First-principles data

tantalum(IV) sulfide (R$\bar{3}$m)
functional: r2SCAN+rVV10
average volume per atom: 19.9 Å³/atom
experiment: TaS2 (Fmm2): volume = 35.06 Å³/atom (diffraction)

caesium iodate (R3m)
functional: AFQMC
cohesive energy: 3.111 eV atom⁻¹

Zr4InC2S (P-6m2)
functional: hybrid DFT (HSE06)
remark: doubtful: it includes the strain energy of another functional's geometry
formation energy: -1.22 eV atom⁻¹

scandium monoselenide (F$\bar{4}$3m)
functional: DFT (r2SCAN)
formation energy: -1.49 eV atom⁻¹

Mo2CrMn3 (R-3m)
functional: DFT-PBEsol
average volume per atom: 12.1 Å³/atom

cadmium(II) oxide (P4$_{2}$/mnm)
functional: PET-OMAD-S (machine-learned potential)
average volume per atom: 16.8 Å³/atom
experiment: CdO (Fm-3m): volume = 12.94 Å³/atom (diffraction)

Mn$_{2}$IrB$_{2}$ (Cmmm)
functional: hybrid DFT (HSE06)
formation energy: -0.28 eV atom⁻¹

RbKCaSnO$_{4}$ (P2/m), +3% isotropic strain within the (001) plane
functional: HISS
theoretical minimum direct band gap: 4.435 eV

Sr$_{2}$ZnTe$_{2}$F$_{2}$ (P$\bar{4}$m2), +1.2% isotropic strain within the (100) plane
functional: DFT (r2SCAN)
cell parameter along the c axis: 9.453 Å
calculated density: 5.183 g/cc
average nearest-neighbor distance ⟨d$_{NN}$⟩: 2.577 Å
d$_{min}$(Te–first shell): 2.670 Å
first-shell Te bond distance (max.): 2.686 Å
lattice strain perpendicular to the (100) planes: -0.632 %

YVOSe2 (C2/m), at 10 GPa
functional: HISS
largest atomic spin magnetic moment: 1.881 μ_B

Hg2Zn3Se4Te (R3m), -0.5% biaxial strain in the (0001) plane
functional: SevenNet-l3i5+D3(BJ) (machine-learned potential)
min. optical phonon freq. at Γ (imag. as negative): 17.65 cm⁻¹

Mn$_{2}$GeS$_{4}$ (I$\bar{4}$2m)
functional: DFT (LDA)
theoretical VBM–CBM gap: 0.84 eV

YZrSb (P4/nmm)
functional: DFT-PBEsol
formation energy: -0.90 eV atom⁻¹

ordered Sn$_{0.5}$Ge$_{2.5}$C (R3m), +1.5% isotropic strain within the (0001) plane
functional: DFT-PBEsol
near-Fermi-level density of states (DOS, window half-width ≈ 0.2 eV): 0.099 states/eV per atom
elastic strain energy: 4.342 meV/atom
direction-averaged in-plane stress σ$_{ip}$ (positive for tension): 2.414 GPa

CdIn$_{2}$GeSb$_{4}$ (I$\bar{4}$2m)
functional: DFT (r2SCAN)
bulk modulus K: 45 GPa

CoPt$_{3}$ (C2/m), +2.4% isotropic strain within the (001) plane
functional: HSE12s
average volume per atom: 15.2 Å³/atom
experiment: unstrained CoPt3 (Pm-3m): volume = 14.06 Å³/atom (diffraction)

CuHfN$_{2}$ (I4$_{1}$/amd)
functional: PET-OMat-S (machine-learned potential)
remark: without LO-TO splitting
maximum zone-center phonon frequency (no LO-TO splitting): 616 cm⁻¹

Hf$_{2}$PtS$_{6}$ (P$\bar{3}$m1), [11$\bar{2}$0] axis strained uniaxially by +2%
functional: r2SCAN+D3(BJ)
theoretical VBM–CBM gap: 0.98 eV

Sn$_{5}$Se$_{6}$ (C2/m)
functional: hybrid DFT (HSE06)
theoretical VBM–CBM gap: 0.00 eV

BeCd$_{3}$Te$_{2}$Se$_{2}$ (Cmm2)
functional: MS2
electron band mass: 0.13 mₑ

LaTiN$_{2}$ (P4/mmm)
functional: DFT (LDA)
average volume per atom: 13.8 Å³/atom

W$_{3}$Se$_{2}$Te$_{4}$ (P3m1)
functional: optB88-vdW
remark: doubtful: the gap is so narrow that the bands may be crossed or inverted
theoretical minimum direct band gap: 0.040 eV

Y$_{3}$Zn (P4/mmm)
functional: rMS-RPBEl
formation energy: -0.17 eV atom⁻¹

LuIr$_{4}$Au (F$\bar{4}$3m)
functional: r2SCAN+rVV10
near-Fermi-level density of states (DOS, window half-width ≈ 0.2 eV): 1.012 states/eV per atom